First-principles data

TiCu₂Al (No. 194); SevenNet-0 (machine-learned potential); C44: 23.64 GPa; ν_VRH: 0.390; polycrystalline longitudinal elastic wave velocity vl: 5.242 km s⁻¹; polycrystalline transverse sound velocity: 2.228 km s⁻¹; θD^el: 309.0 K
In4PN2Sb (Pm); HISS; V/N: 21.1 Å3/atom
LaCuSb (P63mc), on the lattice of LaPtSb; r²SCAN (remark: doubtful); resistivity ρ at 300 K: 171.8 μΩ cm
BiAuTe₂ (No. 166); r2SCAN0; calculated bandgap energy: 1.82 eV
cadmium silicon phosphide chalcopyrite, 0.5 GPa; HSE06; calculated Eg^dir: 2.018 eV [measured: CdSiP2 (chalcopyrite, I-42d) at ambient pressure: smallest direct gap = 2.75 eV (300 K, electroreflectance)]
LiSr₄B₃N₆ (No. 229); PBEsol (remark: without LO-TO splitting); highest optical phonon frequency at Γ: 1673 cm^-1
TiCuGe (No. 129); SevenNet-l3i5 (machine-learned potential); lowest zone-center optical phonon frequency (negative if imaginary): 96.75 cm^-1
CsAgOsO₄ (No. 82); PBEsol; direction-averaged hole mass mh (harmonic mean): 2.786 m_e; Voigt–Reuss–Hill shear modulus: 5.02 GPa; Hill-averaged Young's modulus: 13.82 GPa; C11: 31.75 GPa; C12: 8.67 GPa
Al₂Sn₄O₁₁ (No. 2); rVV10; average electron effective mass: 0.26 m_e
cinnabar (HgS) (P3221), -0.8% biaxial strain in the (11-20) plane; PBEsol+D3; V/N: 20.1 Å3/atom [measured: unstrained HgS (P3221): volume = 23.55 Å³/atom (diffraction)]
V₃Cu₂ (No. 139), 9 GPa; PET-MAD-S 1.6 (machine-learned potential); lowest zone-center optical phonon frequency (negative if imaginary): 157.3 cm^-1
CaAuSi (No. 129); PBEsol; ρλ perpendicular to the c-axis: 13.51 10⁻¹⁶ Ω m²; bulk resistivity × MFP, c direction: 27.94 10⁻¹⁶ Ω m²; ν_VRH: 0.291; polycrystalline longitudinal elastic wave velocity vl: 3.997 km s⁻¹; polycrystalline transverse sound velocity: 2.170 km s⁻¹; θD^el: 260.8 K
Ta₂WTi (No. 216); PBEsol; bulk modulus: 207 GPa
Sr2GeO4 (Ama2); vdW-DF-cx; calculated Eg^dir: 3.271 eV
Sb₂O₂Se (No. 139); PBEsol; V/N: 16.5 Å3/atom
aluminium sulphide (No. 12), (001) plane strained biaxially by -1%; MACE-MPA-0+D3(BJ) (machine-learned potential); V/N: 21.5 Å3/atom
ε-dititanium nitride, uniaxial strain ∥ [110]: +1.5%; r²SCAN (remark: without LO-TO splitting); highest optical phonon frequency at Γ: 642 cm^-1
SrMg2PAs (P3m1); r²SCAN; crystallographic density Dx: 3.340 g cm⁻³; average nearest-neighbor distance: 2.736 Å; lattice parameter along the a axis: 4.352 Å; cell parameter along the c axis: 7.338 Å; mean distance between the strontium site and the 6 closest atoms: 3.176 Å
Mg2TaN3 (C2/c); r²SCAN; heat of formation: -1.32 eV atom⁻¹
Al₂SSeTe (No. 8); PET-OMat-S+D3(BJ) (machine-learned potential); lowest zone-center optical phonon frequency (negative if imaginary): 47.36 cm^-1; orientation-averaged phonon thermal conductivity at 300 K: 6.508 W m⁻¹ K⁻¹; average κL at 300 K (isotopically pure): 6.749 W m⁻¹ K⁻¹
TiTaAgAl (No. 47); PET-MAD-S 1.6 (machine-learned potential); Voigt–Reuss–Hill shear modulus: 62.30 GPa; Hill-averaged Young's modulus: 161.4 GPa; ν_VRH: 0.296; polycrystalline longitudinal elastic wave velocity vl: 4.849 km s⁻¹; polycrystalline transverse sound velocity: 2.612 km s⁻¹; θD^el: 340.8 K
C2F4 (P21/c), at 2 GPa; r2SCAN+D3(BJ); lowest zone-center optical phonon frequency (negative if imaginary): 74.55 cm^-1
TaNbCo₃Ni (No. 160); PBEsol; heat of formation: -0.23 eV atom⁻¹
LiAgB₂Se₄ (No. 82), lattice fixed to that of LiAgB₂S₄; HSE06; average nearest-neighbor distance: 2.095 Å; mean distance between the selenium site and the 2 closest atoms: 1.990 Å
K₂HSeI (No. 11); PBEsol; lowest zone-center optical phonon frequency (negative if imaginary): 31.57 cm^-1; relative permittivity εr (electronic contribution, averaged over directions): 3.118; isotropically averaged refractive index n(λ → ∞): 1.766
CuSbSiTe4 (I-4); r²SCAN; heat of formation: 0.00 eV atom⁻¹
Ti₂V₂GeSi (No. 99); rev-vdW-DF2; calculated bandgap energy: 0.00 eV
Pt₂SSe₃ (No. 8), 4 GPa; HSE06+D3(BJ); calculated bandgap energy: 0.00 eV
TiRuNiZn (Pmmm); optPBE-vdW; lowest zone-center optical phonon frequency (negative if imaginary): 137.7 cm^-1
Zr₆PtCu (No. 200); MACE-MPA-0 (machine-learned potential); Voigt–Reuss–Hill shear modulus: 33.45 GPa; Hill-averaged Young's modulus: 92.13 GPa; C11: 183.0 GPa; C12: 95.63 GPa; C44: 27.97 GPa; ν_VRH: 0.377
Cu₂CdGeSe₃Te (No. 8); HSEsol; V/N: 23.8 Å3/atom
AlInV₂O₈ (No. 12); LDA; V/N: 11.7 Å3/atom